{"formula": "BaPtP", "sg": "P-6m2", "case": "wavelength: 633, thickness: 10", "xc": "PBEsol, for the best-conducting or the mean polarisation", "energy of the first plasmon for the polarisation of highest conductivity or averaged over polarisations [eV]": 11.84, "interband onset energy (interband ε₂ = 1, best-conducting or average polarisation) [eV]": 0.71}
{"formula": "In₅Cr₃O₁₂", "sg": "I2₁3", "xc": "DFT-HSE06", "magnetic moment per atom [Bohr magnetons per atom]": 0.45}
{"formula": "Na₂Te", "sg": "Fm3̄m", "xc": "r2SCAN+rVV10", "volume per atom [Å³/atom]": 31.5, "measured": "volume 32.60 Å³/atom (diffraction)"}
{"formula": "NaSbSe₂", "sg": "Fdd2", "xc": "the Wannier-Mott model (on r2SCAN's masses and permittivity)", "exciton radius in the hydrogenic Wannier-Mott model [angstrom]": 28.4, "Wannier-Mott exciton binding energy [eV]": 0.026}